Simulation summary

r2SCAN+D3(BJ) predicts that Nb2CS2 (R-3m, rhombohedral) (ε_[11-20] = -0.8%, uniaxial) has a lattice constant c of 25.51 Å, a ρ of 5.536 g cm⁻³, an average nearest-neighbor distance of 2.329 Å, a shortest center-to-vertex distance in the Nb coordination polyhedron of 2.227 Å, a longest Nb–X distance (X = first-shell neighbor) of 2.485 Å and an average lateral strain of 0.200 %. Measurements on unstrained Nb2CS2 (R-3m) find a = 3.274, c = 25.465 Å (diffraction).
r²SCAN predicts that stannite SnCdCu2Te4 (ε_[100] = -1.5%, uniaxial) has a lattice constant c of 12.45 Å, a ρ of 5.980 g cm⁻³, an average nearest-neighbor distance of 2.641 Å, a shortest center-to-vertex distance in the Te coordination polyhedron of 2.582 Å, a longest Te–X distance (X = first-shell neighbor) of 2.837 Å and an average lateral strain of 0.572 %. In experiments on unstrained SnCdCu2Te4 (I-42m), a = 6.198, c = 12.256 Å (powder). In experiments on unstrained SnCdCu2Te4 (stannite, I-42m), the density is 6.127 g/cm³ (300 K, X-ray).